Simulation summary

Within PBE, α-Sn (Fd-3m, #227) is found to have a density of states within about 0.2 eV of the Fermi level of 0.082 states/eV per atom, a shear modulus (Hill average) of 20.56 GPa, a Young's modulus (Hill average) of 51.85 GPa, an elastic constant C11 of 55.63 GPa, an elastic constant C12 of 26.48 GPa and an elastic constant C44 of 25.88 GPa. Measurements on it find a C11 of 69 GPa (inelastic neutron scattering), a C12 of 29 GPa (diamond) and a C44 of 36 GPa (gray tin (α), single crystal). Measurements on Sn (I41/amd) find a shear modulus of 20 GPa and a Young's modulus of 55 GPa (298 K).